{"compound": "tetragonal O2Ti", "space_group": "#137", "system": "under an applied pressure of 16 GPa", "experiment": "O2Ti (P42/mnm) at ambient pressure: volume 10.41 Å³/atom (diffraction)", "method": "PBEsol+U", "V/N [A^3/atom]": 9.0}
{"compound": "trigonal CdMgSSe", "space_group": "#156", "system": "+1.5% biaxial strain parallel to (11-20)", "method": "GGA-PBE", "a-axis lattice constant [Å]": 4.247, "c lattice constant [Å]": 13.89, "density [g/cc]": 3.849, "⟨dNN⟩ [Å]": 2.574, "d_min(Cd–first shell) [Å]": 2.578, "maximum first-shell bond length around cadmium [Å]": 2.648}